Calculated properties

MACE-MPA-0 (machine-learned potential) gives tetragonal Fe (iron) [I4/mmm, no. 139] ((001) plane strained biaxially by +1.6%) a volume of 11 Å³/atom. Measurements on unstrained Fe (Im-3m) find a volume of 11.73 Å³/atom (diffraction).
MACE-MPA-0 (machine-learned potential) gives T′-lanthanum cuprate a volume of 15 Å³/atom. In experiments on La2CuO4 (Cmce), the volume is 13.58 Å³/atom (diffraction).
PBEsol predicts that tetragonal W4VN5 [I4/m, no. 87] has a volume of 10 Å³/atom.
r²SCAN predicts that monoclinic Mg2GeSiO6 [Cc, no. 9] has a volume of 11 Å³/atom.
PBE+D3(BJ) gives BiSb3SeTe5 [R3m] (+1% biaxial strain in the (0001) plane) a volume of 31 Å³/atom.
PBE predicts that tetragonal SrCaRu2O6 [I-42m, no. 121] (-1.5% uniaxial strain parallel to [100]) has a volume of 12 Å³/atom.
Stillinger-Weber (force field) gives Hg2Zn3SeTe4 [Imm2] (-1.5% biaxial strain in the (001) plane) a volume of 29 Å³/atom.
PET-OMat-S (machine-learned potential) gives rhombohedral Nb2W2Mo3 [R3m, no. 160] (under an applied pressure of 5 GPa) a volume of 17 Å³/atom.
PBEsol predicts that Ca3H2I4 [I4/mmm] has a volume of 38 Å³/atom.
PBE gives orthorhombic W2TeO9 [Cmmm, no. 65] (under an applied pressure of 5 GPa) a volume of 15 Å³/atom.
GFN1-xTB (tight binding) predicts that monoclinic ordered GaAs0.75Sb0.25 [Cm, no. 8] ((001) plane strained biaxially by +1%) has a volume of 26 Å³/atom.
Stillinger-Weber (force field) predicts that monoclinic Hg4Zn4S5Se3 [Cm, no. 8] (+1% uniaxial strain parallel to [100]) has a volume of 24 Å³/atom.
PBE gives β-NaFeO2-type magnesium silicon nitride ((010) plane strained biaxially by +2.4%) a volume of 11 Å³/atom.
GFN1-xTB (tight binding) predicts that trigonal SiC (silicon carbide) [P3m1, no. 156] (under an applied pressure of 3 GPa) has a volume of 11 Å³/atom. When SiC (R3m) at ambient pressure is measured, the volume is 10.36 Å³/atom (diffraction).
PBEsol predicts that Cu2AuIn [F-43m] (at 12 GPa) has a volume of 14 Å³/atom.
PBEsol predicts that tetragonal Cu2NiPbS4 [I-4, no. 82] has a volume of 19 Å³/atom.
LDA gives cadmium dolomite (MgCdC2O6) a volume of 10 Å³/atom. In the lab, it shows a volume of 10.30 Å³/atom (diffraction).
PET-OMat-S (machine-learned potential) predicts that WMo2N3 [P-6m2] has a volume of 10 Å³/atom.
PBE gives orthorhombic Sr2TiHfO6 [Amm2, no. 38] ((001) plane strained biaxially by +2%) a volume of 14 Å³/atom.
PET-OMat-S (machine-learned potential) gives cubic Mn6GaPdN2 [Fm-3m, no. 225] a volume of 12 Å³/atom.
PBE gives phenacite-type germanium nitride a volume of 13 Å³/atom.
Stillinger-Weber (force field) predicts that zinc-blende ZnSe [F-43m, no. 216] ((001) plane strained biaxially by -3%) has a volume of 22 Å³/atom. As measured, unstrained ZnSe (F-43m) has a volume of 22.55 Å³/atom (diffraction).
SevenNet-l3i5 (machine-learned potential) gives cubic double perovskite Sr2MnMoO6 a volume of 13 Å³/atom. Measurements on Sr2MnMoO6 (P21/c) find a volume of 12.81 Å³/atom (diffraction).
PET-OMat-S (machine-learned potential) gives orthorhombic InGaAsSb [Pmm2, no. 25] (under an applied pressure of 1.5 GPa) a volume of 29 Å³/atom.
PBE predicts that NbV3Ni2B [Fd-3m] has a volume of 13 Å³/atom.
GFN1-xTB (tight binding) predicts that monoclinic CoPtNi2Si4 [Pm, no. 6] (remark: doubtful: it relaxed to a cell whose proportions differ from the given one's by over 8%) has a volume of 14 Å³/atom.
PBE+D3(BJ) predicts that monoclinic HfPtS4 [P2/m, no. 10] has a volume of 20 Å³/atom.
MACE-MPA-0 (machine-learned potential) gives orthorhombic ScTaO4 (scandium tantalate) [Pnc2, no. 30] (+1.6% uniaxial strain parallel to [001]) a volume of 12 Å³/atom.
PET-OMAD-S (machine-learned potential) gives monoclinic BaSrTi2O6 (BST50) [Pm, no. 6] (under an applied pressure of 4 GPa) a volume of 12 Å³/atom.
LDA gives hexagonal Ni6Ge2P [P-62m, no. 189] (under an applied pressure of 6 GPa) a volume of 11 Å³/atom.
PBE+U predicts that monoclinic SrNiGe2O6 [C2/c, no. 15] has a volume of 13 Å³/atom.
PBE predicts that monoclinic GaAl5PSb4As [Pm, no. 6] has a volume of 27 Å³/atom.